1. Sc2O2Se in P-3m1, #164: r2SCAN formation energy -3.23 eV/atom
2. CsAlS2 in C2/c: PBEsol hole mass (harmonic mean over directions) 1.826 m_e, shear modulus (Hill average) 8.49 GPa, Young's modulus (Hill average) 21.78 GPa, highest zone-centre vibration of the computed cell 517.6 cm⁻¹, Poisson's ratio (Hill average) 0.283, longitudinal speed of sound in a polycrystal 3.009 km/s
3. In7P2As2Sb3 in R3m, #160, -2.4% strain applied along the [0001] axis: r2SCAN mean transverse strain 0.594 %
4. KLaS2 in R-3m, -1.5% uniaxial strain along [1-100]: SOGGA volume 27.7 Å³/atom; vs expt.: unstrained KLaS2 (R-3m): volume 28.79 Å³/atom (300 K, diffraction)
5. cubic indium mononitride, +2% strain applied along the [110] axis: HSEsol computed smallest direct gap 0.318 eV; vs expt.: unstrained InN (zincblende, F-43m): band gap 0.61 eV (direct)
6. VMg5O6 in C2/m, #12: r2SCAN (remark: without LO-TO splitting) highest zone-center phonon frequency 585 cm-1
7. RbLiCdS2 in I-4m2: HSE06 computed band gap 3.02 eV
8. Ta2NiAl3 in R-3m: PBEsol volume 14.5 Å³/atom
9. K2SeI4 in I4/mmm, #139, +3.38% [001]/[110] shear strain: r2SCAN energy relative to the unstrained cell 0.570 meV/atom, shear stress 0.124 GPa
10. BiGaK2O4 in P2/m, #10: MACE-MPA-0 (machine-learned potential) lowest optical phonon at the zone centre (negative if imaginary) -139.3 cm⁻¹
11. CuK2Cl in Cmcm, #63: LDA lowest optical phonon at the zone centre (negative if imaginary) 23.29 cm⁻¹
12. Zr3TiN4 in Pmmm, #47: r2SCAN volume 11.5 Å³/atom
13. Ti2SiGe in Cmmm, #65: OFR2 formation energy -0.49 eV/atom
14. HfCdZnO4 in Amm2, #38: PBEsol (remark: doubtful: the cell and its end members may not have kept one structure) energy of mixing from Zn2HfO4 and Cd2HfO4 in the Cmmm structure 34.63 meV/atom
15. Cu4As in I4/m, #87: PBEsol (remark: without LO-TO splitting) highest zone-center phonon frequency 210 cm-1
16. Ca2Ba2SbTe2Cl in I4/mmm, #139: r2SCAN+D4 (remark: doubtful: it includes the strain energy of another functional's geometry) formation energy -1.87 eV/atom